We ran DFT-HSE06 on orthorhombic GaGeHf (Imma, orthorhombic) and found that its theoretical energy band gap is 0.00 eV.
We ran MS2 on rhombohedral LiScSe2 (R3m, rhombohedral) and found that its theoretical energy band gap is 1.69 eV.
We ran DFT-r2SCAN on trigonal Sb2SeY3 (P-3m1, trigonal) and found that its theoretical energy band gap is 0.00 eV.
Experimentally, unstrained AlP (F-43m) has a band gap of 2.42 eV (298 K). We ran DFT-HSE06 on B3 AlP (+1% biaxial strain in (110), no Poisson relaxation) and found that its theoretical energy band gap is 2.31 eV.
When RbMgAgTe2 (I-4m2) (-0.5% uniaxial strain along [001]) is calculated with GW (G0W0@HSE06), the theoretical energy band gap is 2.84 eV.
We ran HISS on monoclinic ordered Bi2AsTe0.5Se1.5 (Cm, monoclinic) and found that its theoretical energy band gap is 0.51 eV.
In experiments on unstrained GaAs0.5Sb0.5 (alloy, F-43m), the band gap is 0.81 eV. When tetragonal ordered GaAs0.5Sb0.5 (P-4m2, tetragonal) (biaxially strained by +2.25% in the (001) plane) is calculated with DFT-PBEsol, the theoretical energy band gap is 0.00 eV.
Experiment gives unstrained CNb (NaCl type, Fm-3m) a band gap of 0 eV (a metal, no gap). We ran DFT-r2SCAN on rock-salt CNb (Fm-3m, cubic) (+1.5% axial strain in the [111] direction) and found that its theoretical energy band gap is 0.00 eV.
When Pt7Ga (Fm-3m) (on the lattice of Rh7Ga) is calculated with DFT-HSE06, the theoretical energy band gap is 0.00 eV.
When CaAl2Se4 (Cccm) is calculated with DFT-PBEsol, the theoretical energy band gap is 2.77 eV.
When trigonal Sc2Te3 (P-3m1, trigonal) is calculated with HSE06+D3(BJ), the theoretical energy band gap is 1.07 eV.
When Sr2Sb2O7 (Imma) is measured, the optical gap is 4.3 eV (from a Tauc plot, at an unstated temperature, by diffuse reflectance, on a powder). We ran DFT-HSE06 on Sr2Sb2O7 (Imma) (-2.4% biaxial strain in the (001) plane) and found that its theoretical energy band gap is 3.57 eV.